Computed values

| Crystal | Symmetry | Case | Method | Remark | Result | measured |
|---|---|---|---|---|---|---|
| Ga2NSb | P3m1 | - | revPBE+D3(BJ) | doubtful | average electron speed at the Fermi level 5.280 10⁵ m/s | - |
| cubic WP | Fm-3m, no. 225 | at 2.5 GPa | r²SCAN | doubtful | average electron speed at the Fermi level 5.048 10⁵ m/s | - |
| cubic In3Ge | Fm-3m, no. 225 | - | r²SCAN | - | average electron speed at the Fermi level 12.57 10⁵ m/s | - |
| CuIn | Pm-3m | - | PBE+D3(BJ) | doubtful | average electron speed at the Fermi level 11.36 10⁵ m/s | - |
| δ-TaN | Fm-3m, no. 225 | - | GGA-PBEsol | - | average electron speed at the Fermi level 10.15 10⁵ m/s | - |
| cubic SiSn | Pm-3m, no. 221 | - | GGA-PBEsol | - | average electron speed at the Fermi level 13.62 10⁵ m/s; E − E(P3m1) 266.6 meV/atom | - |
| rhombohedral TlGaNP | R3m, no. 160 | at 3 GPa | r²SCAN+D3(BJ) | doubtful | average electron speed at the Fermi level 7.665 10⁵ m/s | - |
| tetragonal TiO | P4_2/mmc, no. 131 | at 10 GPa | WC | - | average electron speed at the Fermi level 2.148 10⁵ m/s | - |
| cubic NdSe | Fm-3m, no. 225 | on the lattice of NdTe | r²SCAN | - | average electron speed at the Fermi level 0.301 10⁵ m/s; spin polarization near the Fermi level 97.39 %; largest atomic spin magnetic moment 3.310 Bohr magnetons | unstrained NdSe (cubic, Fm-3m): ordered moment 1.57 μB (for Nd, 4.2 K) |
| L12 LuAl3 | Pm-3m | - | PBE+D4 | - | average electron speed at the Fermi level 7.074 10⁵ m/s | - |
| rhombohedral CuNi | R-3m, no. 166 | on the lattice of PdNi | GGA-PBEsol | - | average electron speed at the Fermi level 2.912 10⁵ m/s; largest atomic spin magnetic moment 0.188 Bohr magnetons | - |
| hexagonal GaBNP | P-6m2, no. 187 | - | r²SCAN+rVV10 | - | average electron speed at the Fermi level 3.082 10⁵ m/s | - |
| cubic MgEu | Pm-3m, no. 221 | -2% uniaxial strain along [001] | r²SCAN | - | average electron speed at the Fermi level 2.570 10⁵ m/s; largest atomic spin magnetic moment 6.564 Bohr magnetons | - |
| rhombohedral CdZnSe2 | R-3m, no. 166 | - | GGA-PBEsol | - | average electron speed at the Fermi level 4.324 10⁵ m/s | - |
| hexagonal NbAu2 | P6/mmm, no. 191 | at 3 GPa | rSCAN | doubtful | average electron speed at the Fermi level 6.428 10⁵ m/s | - |
| TiNb3 | P2/m | - | GGA-PBEsol | doubtful | average electron speed at the Fermi level 3.285 10⁵ m/s | - |
| B2 TiCu | - | - | vdW-DF-cx | - | average electron speed at the Fermi level 2.867 10⁵ m/s; largest atomic spin magnetic moment 0.637 Bohr magnetons | - |
| hexagonal InSn | P6_3/mmc, no. 194 | - | GGA-PBE | doubtful | average electron speed at the Fermi level 9.887 10⁵ m/s; E − E(Cmme) 77.29 meV/atom | - |
| rhombohedral InGaNSb | R3m, no. 160 | - | GGA-PBE | doubtful | average electron speed at the Fermi level 4.454 10⁵ m/s | - |
| alpha-Co | P6_3/mmc, no. 194 | - | GGA-PBEsol | - | average electron speed at the Fermi level 3.743 10⁵ m/s; spin polarization near the Fermi level -61.06 %; largest atomic spin magnetic moment 1.563 Bohr magnetons; direction-averaged ωp 6.356 eV; ab-plane unscreened plasma frequency 6.125 eV; Drude ħω_p (c-axis component) 6.795 eV | ordered moment 1.71 μB (powder, for Co), plasma energy 3.97 eV (Drude fit by eye to infrared optical constants) |
| ZrN | P63/mmc | -3% biaxial strain in the (0001) plane | r²SCAN | doubtful | average electron speed at the Fermi level 4.862 10⁵ m/s | - |
| tetragonal PtFe3 | P4/mmm, no. 123 | - | GGA-PBEsol | doubtful | average electron speed at the Fermi level 2.543 10⁵ m/s | - |
| cubic ScPt | Pm-3m, no. 221 | on the lattice of ScRu | GGA-PBEsol | - | average electron speed at the Fermi level 7.974 10⁵ m/s | - |
| cubic CoRh2 | Fm-3m, no. 225 | - | GGA-PBEsol | - | average electron speed at the Fermi level 2.197 10⁵ m/s; spin polarization near the Fermi level 5.45 %; largest atomic spin magnetic moment 1.873 Bohr magnetons | - |
| hexagonal ThAu2 | P6/mmm, no. 191 | at 3 GPa | GGA-PBEsol | doubtful | average electron speed at the Fermi level 4.545 10⁵ m/s | - |
| cubic HgZn2Sn | F-43m, no. 216 | at 2 GPa | GGA-PBEsol | - | average electron speed at the Fermi level 11.60 10⁵ m/s | - |
| HfZrN2 | P-6m2 | - | SCAN | doubtful | average electron speed at the Fermi level 4.823 10⁵ m/s | - |
| tetragonal Fe2PdNi | P4/mmm, no. 123 | - | revTPSS | doubtful | average electron speed at the Fermi level 4.998 10⁵ m/s | - |
| MgPd | Pm-3m | on the lattice of MgAg | optB88-vdW | doubtful | average electron speed at the Fermi level 6.869 10⁵ m/s | - |
| cubic TiCo2Be | Fm-3m, no. 225 | - | GGA-PBEsol | - | average electron speed at the Fermi level 3.186 10⁵ m/s | - |
| cubic Au3Cd | Pm-3m, no. 221 | at 3 GPa | vdW-DF-C09 | doubtful | average electron speed at the Fermi level 11.59 10⁵ m/s | - |
| cubic La3Al | Pm-3m, no. 221 | on the lattice of La3Sn | PBE+D3(BJ) | doubtful | average electron speed at the Fermi level 3.054 10⁵ m/s | - |